- rhombohedral LaScNi₂ (space group #166): r²SCAN magnitude of the Sc quadrupole coupling constant 33.9 MHz, highest nuclear quadrupole resonance frequency of scandium 7.26 MHz, V_zz(Ni) 1.90 ×10²¹ V/m², EFG asymmetry (Ni) 0.00, magnitude of the Ni quadrupole coupling constant 7.43 MHz, highest nuclear quadrupole resonance frequency of nickel 3.72 MHz
- orthorhombic CeNi₄Al (space group #65): r²SCAN interband part of Im ε(ω) at a photon energy of 0.5 eV 83, interband part of Im ε(ω) at a photon energy of 0.75 eV 60, interband part of Im ε(ω) at a photon energy of 1 eV 55, interband part of Im ε(ω) at a photon energy of 1.25 eV 47, interband part of Im ε(ω) at a photon energy of 1.5 eV 34, interband part of Im ε(ω) at a photon energy of 2 eV 21
- monoclinic Cu₂Zn₇Ga₂ (space group #12): r²SCAN lightness in the CIE L*a*b* color space 91, redness (a*) -1, colour coordinate b* -2, C* 2
- monoclinic Ba₂Ni₂Sn₂N (space group #12): r²SCAN minimum nickel–nitrogen bond distance d_min 1.73 angstrom, minimum nickel–tin bond distance d_min 2.58 angstrom, minimum barium–nitrogen bond distance d_min 2.90 angstrom
- monoclinic RbAuZrS₃ (space group #11): r²SCAN+rVV10 shifted to the HSE06 gap refractive index at 589 nm for light polarized along b 2.65, refractive index at 589 nm in a direction 42° from the a axis 2.81, index of refraction at 589 nm for light polarized 21° from the c-axis 2.90
- tetragonal Sc₂MgPd (space group #123): r²SCAN optical absorption per unit volume of a small spherical particle in water between 400 and 700 nm 25 μm²/μm³, optical absorption per unit volume of a small spherical particle in water between 700 and 1350 nm 7.0 μm²/μm³
- monoclinic Cs₂PaNp₂S₆ (space group #12): r²SCAN+rVV10 shifted to the HSE06 gap refractive index n (λ → ∞) 2.25, electronic contribution to the dielectric constant 5.06, real part of the complex refractive index at 589 nm 2.48, birefringence Δn at long wavelengths 0.347, optical anisotropy Δn (589 nm) 0.746, threshold energy for direct absorption of 1 per micrometer 1.95 eV
- tetragonal LaMg₂Ag₃ (space group #123): r²SCAN interband part of Im ε(ω) at a photon energy of 0.5 eV 88, interband part of Im ε(ω) at a photon energy of 0.75 eV 63, interband part of Im ε(ω) at a photon energy of 1 eV 39, interband part of Im ε(ω) at a photon energy of 1.25 eV 19, interband part of Im ε(ω) at a photon energy of 1.5 eV 17, interband part of Im ε(ω) at a photon energy of 2 eV 15
- triclinic Li₂AgPtCl₈ (space group #2): r²SCAN per-atom electron population of the occupied Ag(4d) states 9.6, VBM-referenced center of mass of the occupied Ag 4d partial DOS -3.24 eV, per-atom electron population of the occupied Pt(5d) states 8.0, VBM-referenced center of mass of the occupied Pt 5d partial DOS -4.34 eV, per-atom electron population of the occupied Cl(3p) states 5.4, VBM-referenced center of mass of the occupied Cl 3p partial DOS -2.61 eV
- 2H-gallium(III) antimonide: r²SCAN r2SCAN-calculated gap in the absence of spin-orbit effects 0.45 eV; vs experiment: GaSb (P63mc): band gap 0.84 eV (nanostructure, monochromated valence EELS onset)
- hexagonal Ca₃AuAl₃Sn₂ (space group #189): r²SCAN V_zz(Ca) -0.89 ×10²¹ V/m², EFG asymmetry (Ca) 0.09, magnitude of the Ca quadrupole coupling constant 0.883 MHz, highest nuclear quadrupole resonance frequency of calcium 0.189 MHz, V_zz(Al) -1.09 ×10²¹ V/m², EFG asymmetry (Al) 0.21
- tetragonal Hf₄RuCu (space group #123): r²SCAN bulk modulus B_0 141 GPa